* orthorhombic FrCs3Br4Cl4 [Amm2]: hybrid DFT (HSE06) mean atomic volume 44.8 Å³ per atom
* monoclinic SrPdIn [C2/m]: PET-OMat-S (machine-learned potential) mean atomic volume 26.6 Å³ per atom
* CsRb3Sr2Ca2As4 [Fmm2], at 0.5 GPa: optB88-vdW mean atomic volume 37.2 Å³ per atom
* triclinic BeZnTeSe [P1]: DFT (LDA) mean atomic volume 21.4 Å³ per atom
* monoclinic In5P4Sb [Cm]: GFN1-xTB (tight binding) mean atomic volume 27.8 Å³ per atom
* Sc2ZnSnO6 [R3], -2% uniaxial strain along [0001]: rigid-ion Morse (force field) mean atomic volume 11.4 Å³ per atom
* orthorhombic Zr2MnB4 [Immm]: hybrid DFT (HSE06) (remark: doubtful) mean atomic volume 11.4 Å³ per atom
* CsYS2 [R-3m]: vdW-DF2 mean atomic volume 30.9 Å³ per atom
* epsilon-InSe, [11-20] axis strained uniaxially by +0.5%: rVV10 mean atomic volume 30.7 Å³ per atom
* rhombohedral BaTiO3 [R-3]: MACE-MPA-0 (machine-learned potential) mean atomic volume 14.7 Å³ per atom [experimental value: BaTiO3 (R3m): volume 12.85 Å³/atom (diffraction)]
* cubic SrPdF6 [Fm-3m], (001)-plane biaxial strain: +1%: DFT (r2SCAN) mean atomic volume 20.3 Å³ per atom
* orthorhombic Al3GaN2As2 [Cmm2]: DFT (r2SCAN) mean atomic volume 15.8 Å³ per atom